Cr3MnAl2 (P4/mmm, tetragonal) was studied in r2SCAN, where its B0 equals 93 GPa.
Within r2SCAN+rVV10, defect chalcopyrite CdGa2Se4 (I-4) is found to have a B0 of 41 GPa. Experiment gives CdGa2Se4 (I-4) a bulk modulus of 41.5 GPa (experimental value quoted from Grzechnik et al.).
Ba2ZnIn7 (P4mm, tetragonal) was studied in r2SCAN+rVV10, where its B0 equals 45 GPa.
BaGeTeO6 (P312) was studied in r2SCAN, where its B0 equals 106 GPa.
Within r2SCAN+rVV10, NaIn2As2 (C2/m, monoclinic) is found to have a B0 of 35 GPa.
Within r2SCAN+rVV10, Bi8Se9 (R-3m) is found to have a B0 of 35 GPa.
ErZrMn4Si4 (P4/mmm) was studied in r2SCAN, where its B0 equals 148 GPa.
Within r2SCAN, Na2Er2B2TeO10 (P21/c, monoclinic) is found to have a B0 of 113 GPa.
Within r2SCAN, Y5SiS4 (I4/m) is found to have a B0 of 90 GPa.
UCo (I213) was studied in r2SCAN, where its B0 equals 211 GPa.
Ti4NbN4 (I4/m, tetragonal) was studied in r2SCAN, where its B0 equals 264 GPa.
SrPd8Cu4 (I4/mmm, tetragonal) was studied in r2SCAN, where its B0 equals 142 GPa.